| Formula | Symmetry | Functional | Remark | Result | measured |
|---|---|---|---|---|---|
| Al3CuSiAs4Se | P1 | HSE06 | - | computed minimum vertical gap between the valence and conduction bands 2.11 eV | - |
| Ir2CoVTaMgSb3 | Cc | r²SCAN | - | computed minimum vertical gap between the valence and conduction bands 0.81 eV | - |
| LaZrSbO6 | P312 | PBE0 | - | computed minimum vertical gap between the valence and conduction bands 5.90 eV; computed band gap with SOC 5.89 eV; ρ 5.72 g/cm3; energy above the lowest-energy combination of other phases 43 meV atom⁻¹ | - |
| Al3BC | Pnma | HSE06 | - | computed minimum vertical gap between the valence and conduction bands 1.31 eV | - |
| ordered TlTa0.5Nb0.5O3 | R3 | HSE06 | - | computed minimum vertical gap between the valence and conduction bands 4.37 eV; computed band gap with SOC 3.67 eV; ρ 6.30 g/cm3; energy above the lowest-energy combination of other phases -6 meV atom⁻¹ | - |
| Sn4YLa3O14 | R-3m | HSE06 | - | computed minimum vertical gap between the valence and conduction bands 4.42 eV; computed band gap with SOC 4.41 eV | - |
| Tm4B6O15 | C2/c | HSE06 | 4f levels left out | computed minimum vertical gap between the valence and conduction bands 7.64 eV; computed band gap with SOC 7.48 eV | - |
| AlCuSi2P4 | I-4 | HSE06 | - | computed minimum vertical gap between the valence and conduction bands 1.63 eV | - |
| Ag2HgSiTe4 | Pc | HSE06 | - | computed minimum vertical gap between the valence and conduction bands 1.15 eV | - |
| ZrF4·3H2O | P-1 | HSE06 | - | computed minimum vertical gap between the valence and conduction bands 7.71 eV | - |
| Re4TlRb2CsTe8Se2 | R3 | r2SCAN+rVV10 | - | computed minimum vertical gap between the valence and conduction bands 1.09 eV | - |
| PdMgO3 | R-3 | HSE06 | - | computed minimum vertical gap between the valence and conduction bands 3.48 eV | - |
| Y3Ge6N11 | P4bm | r2SCANh | - | computed minimum vertical gap between the valence and conduction bands 4.08 eV; computed band gap with SOC 3.99 eV; ρ 5.32 g/cm3; energy above the lowest-energy combination of other phases 36 meV atom⁻¹ | - |
| 3R-molybdenum diselenide | R3m | HSE06 | - | computed minimum vertical gap between the valence and conduction bands 1.89 eV; computed band gap with SOC 1.37 eV | MoSe2 (2H, P63/mmc): smallest direct gap 1.6 eV; MoSe2 (3-layer polytype, R3m): optical gap 1.51 eV (nanostructure, 2 layers, photoluminescence) |
| Mn2SrO3 | Immm | r2SCAN+U | - | computed minimum vertical gap between the valence and conduction bands 2.13 eV | - |
| AgGaTe2 | I-42d | HSE06 | - | computed minimum vertical gap between the valence and conduction bands 1.18 eV; computed band gap with SOC 0.96 eV | band gap 1.32 eV (chalcopyrite, 298 K, direct), band gap 1.31 eV (chalcopyrite, 300 K, direct) |